rev-vdW-DF2 gives hexagonal CdSnSeTe (P6̄m2) a mean atomic volume of 36.2 Å³ per atom. DFT (PBE) gives CoPt (Pm-3m) a mean atomic volume of 13.8 Å³ per atom. As measured, CoPt (P4/mmm) has a volume of 13.34 Å³/atom (diffraction). DFT (r2SCAN) predicts that monoclinic HfZr₃Se₈ (C2/m) has a mean atomic volume of 26.1 Å³ per atom. PET-OMAD-S (machine-learned potential) gives orthorhombic HfWO₅ (Pmn2₁) a mean atomic volume of 14.1 Å³ per atom. DFT (PBE) gives cubic CaCdCo₄O₈ (F4̄3m) (biaxially strained by -2% in the (001) plane) a mean atomic volume of 10.7 Å³ per atom. DFT (PBE) gives cubic Pt₂Co₂₁B₆ (Fm3̄m) a mean atomic volume of 10.0 Å³ per atom. GFN1-xTB (tight binding) gives Ti6CN5 (P2/m) (+1.6% biaxial strain in the (001) plane) a mean atomic volume of 9.5 Å³ per atom. MACE-MPA-0 (machine-learned potential) predicts that Hg3PbTe4 (Cm) has a mean atomic volume of 38.3 Å³ per atom.